Computed values

Crystal & Symmetry & System & Theory & Remark & Result & lab value \\
\hline
Al4RhCoIr & No. 38 & biaxially strained by -1% in the (001) plane & HSE06 & - & density of states N(E) averaged over approximately EF ± 0.2 eV 0.266 states/eV per atom; energy difference ΔE with respect to the unstrained lattice 3.258 meV/atom; ⟨σ∥⟩ (tension positive) -3.897 GPa & - \\
coronene (C24H12) & - & at 2 gigapascals & r²SCAN+rVV10 & - & theoretical smallest valence-to-conduction band gap at the same k-point 2.513 eV & C24H12 (P21/c): optical gap = 2.8 eV (film, 100 nm, electron energy-loss spectroscopy) \\
TiZrSrBaO6 & No. 216 & [001] axis strained uniaxially by +1.5% & PBEsol & - & energy difference ΔE with respect to the unstrained lattice 2.471 meV/atom; uniaxial normal stress (compression negative) 3.987 GPa & - \\
YV4Cu3O12 & Im-3 & - & PBEsol & doubtful & Voigt–Reuss–Hill shear modulus 118.3 GPa; Young's modulus (Voigt–Reuss–Hill average) 305.6 GPa; C11 442.0 GPa; C12 145.9 GPa; C44 101.7 GPa; Poisson's ratio (Hill) 0.292 & - \\
ZnSn2PbS4 & No. 25 & - & r2SCAN & - & mean atomic volume 24 Å³/atom & - \\
SnMgLi2S4 & No. 82 & at the lattice parameters of Li2MgGeS4 & HSE06 & - & mean nearest-neighbour (NN) spacing 2.371 Å; average nearest-neighbor distance at the 4-coordinate Sn site 2.379 Å & - \\
SrHfSb2O8 & P-3 & on the lattice of SrHfP2O8 & PBEsol & - & 50th-percentile optical transition energy 7.655 eV & - \\
NbAg2CuS3Te & No. 9 & - & optPBE-vdW & - & average electron effective mass 1.20 m0 & - \\